Computed values

Formula; Space group; System; observed; Functional; Remark; Result
ZnAu2Ag; Fm-3m; -; -; DFT (PBEsol); -; volume 16.2 Å³/atom
ScZrB2; R3m; -; -; DFT (r2SCAN); -; magnetic moment 0.00 μB/atom
In2AsSeBr; Cmc21; -; -; a calculation of effective masses (r²SCAN on HSE06's structure, without spin-orbit coupling); -; "hole mass in the lightest direction 0.32 mₑ; hole mass in the heaviest direction 13.03 mₑ; holes' distance to the next band at their edge 0.12 eV; electrons' least distance to the next band, among the states near their edge 0.64 eV; holes' least distance to the next band, among the states near their edge 0.03 eV; mean mass of the heavier carrier in r2SCAN 0.88 mₑ"
CdPbO3; Pm-3m; -; -; r²SCAN+rVV10; -; magnetic moment 0.00 μB/atom
Al4Ra; I4/mmm; -; -; DFT (r2SCAN); -; "density 4.49 g/cm³; energy above competing phases -81 meV/atom; cohesive energy 3.35 eV/atom; states at Fermi level 0.23 per eV per atom"
PtZr2; I4/mmm; -; -; phonons alone in PBEsol, at 300 K; -; mean free path of electrons at 300 K 8.2 nm
HfTl2F6; R3m; -; -; DFT (r2SCAN); -; energy above competing phases 66 meV/atom
AuMgAs; P4/nmm; -; -; DFT (r2SCAN); -; magnetic moment 0.00 μB/atom
Ca3PN; Pnma; temperature: 300; Ca3PN (Pm-3m): volume = 21.16 Å³/atom (diffraction); self-consistent phonons (a learned potential corrected by r²SCAN, on DFT's structure as the potential relaxed it when warm); -; "lowest static frequency in the superlattice at 300 K by SCPH in a potential corrected to r2SCAN 57 cm⁻¹; static frequency of the softest mode that doubles the cell at 300 K by SCPH in a potential corrected to r2SCAN 57 cm⁻¹; static frequency of the lowest optical mode at Γ at 300 K by SCPH in a potential corrected to r2SCAN 67 cm⁻¹; anharmonicity σ at 300 K by SCPH in a potential corrected to r2SCAN 0.22; volume at 300 K by SCPH in a potential corrected to r2SCAN 21.09 Å³ per atom; vibrational free energy at 300 K by SCPH in a potential corrected to r2SCAN 2.7 meV per atom"
ZrBaGe3O9; P-6c2; -; -; DFT (r2SCAN); -; formation energy -2.48 eV/atom
Co2CaSi2; I4/mmm; -; -; r²SCAN, for the best-conducting or the mean polarisation; -; energy of the lowest plasmon for the best-conducting or the mean polarisation 16.68 eV
pyrite-type MgSe2; Pa-3; -; -; DFT (r2SCAN); -; static permittivity behind the polarons 10.1
Nb3Pb2TlO10; C2/m; -; -; DFT (r2SCAN); -; volume 14.3 Å³/atom
RhTi2B2; Pbam; -; -; DFT (r2SCAN); -; magnetic moment 0.00 μB/atom
CoVB3; Cmcm; -; -; r²SCAN, quasi-harmonic to first order; -; "mean linear thermal expansion at 300 K by r2SCAN 6.1 10⁻⁶/K; mean linear thermal expansion from 300 to 1000 K by r2SCAN 8.1 10⁻⁶/K; mean Grüneisen parameter at 300 K by r2SCAN 1.55; thermal pressure coefficient at 300 K by r2SCAN 5.37 MPa/K"
Cu2GaRhO4; R-3m; -; -; DFT (r2SCAN); -; formation energy -1.15 eV/atom
Sn3B2O6; R-3c; -; -; DD-r²SCANH with spin-orbit coupling; -; excess of the least direct gap over the band gap by DD-r2SCANH 0.14 eV
Sr(SCN)2; C2/c; -; -; DFT (r2SCAN); -; "density 2.52 g/cm³; energy above competing phases 144 meV/atom; cohesive energy 5.21 eV/atom"
ZrHg; P4/mmm; -; -; DFT (r2SCAN); the magnetic order is undecided; magnetic moment 0.00 μB/atom
HgNa2O2; I4/mmm; -; -; r²SCAN+rVV10; -; "hole mass in the heaviest direction 3.76 mₑ; holes' distance to the next band at their edge 0.00 eV; electrons' least distance to the next band, among the states near their edge 2.31 eV; holes' least distance to the next band, among the states near their edge 0.00 eV; distance from the electrons' edge to the other spin's 0.00 eV; distance from the holes' edge to the other spin's 0.00 eV"
Sc2LiO3; I41/amd; -; -; DFT (PBEsol); -; volume 10.0 Å³/atom
CdTi(BO3)2; P312; gap: G0W0; -; the Bethe-Salpeter equation (on r²SCAN's bands, from G0W0's gap); -; calculated photon energy of the first bright exciton (counted from G0W0's gap) 4.30 eV
Ba4Ag3Si20; Pm-3n; -; -; DFT (r2SCAN); -; formation energy -0.22 eV/atom
4H-SnSe2; P63mc; -; -; r²SCAN+rVV10, averaged at 300 K; -; mean hole mass 1.39 mₑ